Simulation summary

In experiments on BP (F-43m), the formation enthalpy is -115 kJ/mol, or -0.598 eV per atom (give or take 0.024, from β-rhombohedral boron and white phosphorus, at 298 K, by fluorine combustion calorimetry). We ran DFT-PBEsol on hexagonal BP in No. 187 and found that its formation enthalpy is 0.78 eV/atom.
As measured, CaS (Fm-3m) has a band gap of 4.43 eV (roughly, an indirect gap between Γ and X, at an unstated temperature). We ran GLLB-SC on rock-salt CaS in Fm-3m and found that its calculated E_g is 4.57 eV.
We ran MACE-MPA-0 (machine-learned potential) on monoclinic ZnTeO4 in No. 13 and found that its modulus of rigidity (Hill average) is 52.32 GPa, its Hill Young's modulus E_H is 136.4 GPa, its ν (Hill average) is 0.303, its v_L (polycrystal) is 5.530 km s⁻¹, its v_t (polycrystal) is 2.938 km s⁻¹ and its θ_D from elastic constants is 430.1 K.
When Ca3BN3 in P4/mmm (-3.6% biaxial strain in the (001) plane) is calculated with DFT-PBEsol, the modulus of rigidity (Hill average) is 34.68 GPa, the Hill Young's modulus E_H is 93.98 GPa, the second-order elastic constant C11 is 222.9 GPa, the second-order elastic constant C12 is 73.33 GPa and the second-order elastic constant C13 is 62.46 GPa.
We ran DFT-r2SCAN on fluorite-type LaH2 and found that its electron-phonon mass enhancement parameter λ is 0.260 and its electron mean free path at 300 K is 8.108 nm.
As measured, unstrained Be (P63/mmc) has a band gap of 0 eV (a metal, no gap). When Be in P63/mmc (+2.4% uniaxial strain along [0001], other dimensions held) is calculated with optB88-vdW, the calculated E_g is 0.00 eV.
When NiAs-type ScTe in P63/mmc (+1.2% uniaxial strain along [0001]) is calculated with DFT-PBE, the density of states N(E) averaged over approximately E_F ± 0.2 eV is 0.822 states/eV per atom, the avg. Fermi velocity v_F is 3.258 10⁵ m/s, the E_strained − E_unstrained is 0.570 meV per atom and the uniaxial stress σ (positive in tension) is 0.554 GPa.
Experimentally, MgB2 (P6/mmm) has a bulk modulus of 155 GPa (hexagonal MgB2 (AlB2 type), powder, 300 K, synchrotron x-ray diffraction in diamond anvil cell). When AlB2-type MgB2 in P6/mmm is calculated with PET-OMAD-S (machine-learned potential), the bulk elastic modulus is 153 GPa.
When rhombohedral TiHfC in No. 160 is calculated with PET-OMat-S (machine-learned potential), the modulus of rigidity (Hill average) is 63.58 GPa, the Hill Young's modulus E_H is 164.8 GPa, the second-order elastic constant C11 is 297.9 GPa, the second-order elastic constant C12 is 88.95 GPa, the second-order elastic constant C13 is 60.60 GPa and the second-order elastic constant C33 is 216.3 GPa.
We ran MACE-MPA-0 (machine-learned potential) on tetragonal TiSiC2 in No. 115 and found that its formation enthalpy is -0.12 eV/atom.
When α-Sn in Fd-3m (at 6 GPa) is calculated with LDA+SOC, the density of states N(E) averaged over approximately E_F ± 0.2 eV is 0.046 states/eV per atom.
Measurements on TiC (Fm-3m) find a volume of 10.13 Å³/atom (diffraction). We ran DFT-PBEsol on rock salt TiC and found that its average volume per atom is 9.9 Å³ per atom.